{"compound": "MnPb₂", "space_group": "I4/mcm", "method": "TASK", "remark": "not the ground state", "net spin moment [μB per atom]": 1.35}
{"compound": "RbLiRuF6", "space_group": "P312", "system": "(11-20) surface, 10.6 Å film", "method": "HSEsol", "remark": "doubtful", "net spin moment [μB per atom]": 0.11}
{"compound": "CuMn₂Ni₃", "space_group": "P4/mmm", "method": "r2SCAN", "net spin moment [μB per atom]": 1.58}
{"compound": "AlCoHgRh", "space_group": "F-43m", "method": "r2SCAN", "net spin moment [μB per atom]": 0.34}
{"compound": "CoPd", "space_group": "P-3m1", "method": "r2SCAN", "net spin moment [μB per atom]": 1.11, "experimental value": "CoPd (alloy, Fm-3m): saturation moment per atom 1.165 μB (magnetic induction)"}
{"compound": "FeCoNi3", "space_group": "R3m", "system": "(11-20) surface, 6.1 Å film", "method": "PBEsol", "net spin moment [μB per atom]": 1.31}
{"compound": "Co₂Ni", "space_group": "I4₁/amd", "method": "PBEsol", "net spin moment [μB per atom]": 1.29}
{"compound": "VCo3", "space_group": "R-3m", "system": "(0001) surface, 13.9 Å film", "method": "r2SCAN", "remark": "doubtful", "net spin moment [μB per atom]": 0.53}
{"compound": "AgCu₈Pt₃", "system": "(001) film, slab thickness ca. 13 Å, Miller indices {111} in the underlying cubic lattice, Co substitution at the outermost Cu positions", "method": "PBEsol", "net spin moment [μB per atom]": 0.34}
{"compound": "Cr₂MnO₈W", "space_group": "Cmmm", "method": "PBEsol", "remark": "not the ground state", "net spin moment [μB per atom]": 0.71}
{"compound": "TiRuFeAl", "space_group": "F-43m", "method": "r2SCAN", "net spin moment [μB per atom]": 0.23}
{"compound": "Rh2CoAl", "system": "(11-20) film, about 8 Å thick, with Ni for the outermost Al", "method": "HSE06", "net spin moment [μB per atom]": 0.89}